Calculated properties

Q: What does r²SCAN+rVV10 give for Sb2TeS2 (R3m)?
A: The cell volume per atom is 26.9 Å³/atom.

Task: estimate the r2SCAN meta-GGA result for KCd(CO₃)F (P-6c2).
Answer: cell volume per atom 14.5 Å³/atom
Measurements on it find a volume of 14.43 Å³/atom (293 K, diffraction).

Q: What does r2SCAN meta-GGA give for vanadium pentoxide (V₂O₅) (Cc)?
A: The cell volume per atom is 13.4 Å³/atom.
Measurements on V2O5 (Pmmn) find a volume of 12.65 Å³/atom (diffraction).

Task: estimate the r²SCAN+rVV10 result for RbGeTaS₅ (P-1).
Answer: cell volume per atom 24.8 Å³/atom

Q: What does r2SCAN meta-GGA give for Mg₂HfO₄ (C2/m)?
A: The cell volume per atom is 12.8 Å³/atom.

Task: estimate the r2SCAN meta-GGA result for Lu₆WO₁₂ (R-3).
Answer: cell volume per atom 12.8 Å³/atom

Task: estimate the r²SCAN+rVV10 result for In₂GaF₅ (C2/c).
Answer: cell volume per atom 16.6 Å³/atom

Q: What does r2SCAN meta-GGA give for SrHfV₂O₈ (C2/m)?
A: The cell volume per atom is 15.3 Å³/atom.

Task: estimate the r²SCAN+U result for Mg₅CoO₆ (C2/m).
Answer: cell volume per atom 9.4 Å³/atom

Q: What does r2SCAN meta-GGA give for LuCuO3 (Pnma)?
A: The cell volume per atom is 10.8 Å³/atom.

Task: estimate the r2SCAN meta-GGA result for Y2GeNbN5 (Cmc21).
Answer: cell volume per atom 12.1 Å³/atom

Q: What does r²SCAN+rVV10 give for Ac₂NI₂Cl (Ibam)?
A: The cell volume per atom is 30.4 Å³/atom.

Q: What does r²SCAN+U give for KFeCl3 (Pnma)?
A: The cell volume per atom is 23.9 Å³/atom.
When it is measured, the volume is 23.71 Å³/atom (diffraction).

Q: What does r2SCAN meta-GGA give for Ca6ZrO8 (Fm-3m)?
A: The cell volume per atom is 14.5 Å³/atom.

Q: What does r2SCAN meta-GGA give for ThPt₂B₂C (I4/mmm)?
A: The cell volume per atom is 13.3 Å³/atom.

Q: What does r²SCAN+U give for BaNdMn2O5 (P4/mmm)?
A: The cell volume per atom is 13.6 Å³/atom.

Q: What does r²SCAN+rVV10 give for BaCaZnAs2 (Cmc21)?
A: The cell volume per atom is 26.3 Å³/atom.

Task: estimate the r2SCAN meta-GGA result for Na₂Li(NH₂)₃ (P4₂/m).
Answer: cell volume per atom 8.7 Å³/atom

Task: estimate the r²SCAN+rVV10 result for V₃MoS₈ (Cm).
Answer: cell volume per atom 17.6 Å³/atom

Task: estimate the r2SCAN meta-GGA result for dichromium carbide (Cr₂C) (Pnnm).
Answer: cell volume per atom 10.6 Å³/atom

Task: estimate the r2SCAN meta-GGA result for hexagonal Mn₃Sn.
Answer: cell volume per atom 16.5 Å³/atom
In the lab, it shows a volume of 15.77 Å³/atom (diffraction).

Task: estimate the r2SCAN meta-GGA result for Ti₂Sn₃O₁₀ (Cmm2).
Answer: cell volume per atom 11.4 Å³/atom

Task: estimate the r²SCAN+U result for CrReO4 (C2/m).
Answer: cell volume per atom 10.3 Å³/atom
In the lab, it shows a volume of 10.23 Å³/atom (diffraction).

Q: What does r²SCAN+rVV10 give for BaTe2 (I4/mcm)?
A: The cell volume per atom is 38.6 Å³/atom.